Simulation summary

K2Cu2SeTe (P-6m2) was studied in GGA-PBEsol, where its E_f equals -0.59 eV/atom.
Within PET-OMat-S (machine-learned potential), L12 Fe3Ga (Pm-3m) ((001)-plane biaxial strain: +2%, cell clamped out of plane) is found to have an E_strained − E_unstrained of 7.764 meV/atom and a direction-averaged in-plane stress σ_ip (positive for tension) of 5.065 GPa.
La2NiZn (Amm2) (under 4.5 GPa pressure) was studied in GGA-PBEsol, where its maximum first-shell bond length around nickel equals 3.039 Å and its relative change in volume ΔV/V_0 equals -8.968 %.
Within LDA, ZrAgGa (F-43m) (remark: doubtful: the gap is so narrow that the bands may be crossed or inverted) is found to have a calculated lowest direct bandgap of 0.035 eV.
CdZn2S3 (Cc) was studied in r²SCAN, where its shortest bond length from Zn to its first coordination sphere equals 2.326 Å and its maximum first-shell bond length around zinc equals 2.357 Å.
Within optB88-vdW, Li2HfCl6 (R-3) is found to have a cell volume per atom of 22.1 Å3/atom.
Within LAK, ScBa2TaO6 (Amm2) is found to have a calculated lowest direct bandgap of 2.237 eV. In experiments on ScBa2TaO6 (Fm-3m), the band gap is 4.66 eV (powder, diffuse reflectance).
Within r2SCAN+SOC, TiGaSi (Cmcm) is found to have a cell volume per atom of 14.9 Å3/atom.
ordered Ta0.6Nb0.4 (I4/mmm) was studied in r²SCAN, where its c-axis resistivity–mean free path product equals 4.968 10⁻¹⁶ Ω m².
BaAg2Sn3 (P6/mmm) was studied in vdW-DF3-opt1, where its E_f equals -0.33 eV/atom.
YCrO3 (R-3c) (on the lattice of LaCrO3) was studied in PBEsol+SOC, where its net spin moment equals 0.60 Bohr magnetons per atom.
Within OFR2, In2MnZnF6 (Fm-3m) (-2% biaxial strain in the (110) plane) is found to have a largest local magnetic moment (spin contribution) of 4.559 Bohr magnetons.
gamma-InSe (R3m) (-1.2% biaxial strain in the (0001) plane) was studied in rev-vdW-DF2, where its cell volume per atom equals 29.5 Å3/atom.
Within r²SCAN, Hf2NiSi2 (Immm) (keeping the Hf2PdSi2 lattice) is found to have a DOS within ~0.2 eV of E_F of 0.659 states/eV per atom.
Within DD-RSH-CAM, Sr2OS (R-3m) is found to have a calculated lowest direct bandgap of 4.749 eV.
Within r²SCAN, ordered Si0.5Sn0.5 (P-6m2) (remark: without LO-TO splitting) is found to have a highest phonon wavenumber at q = 0 (without LO–TO splitting) of 442 1/cm.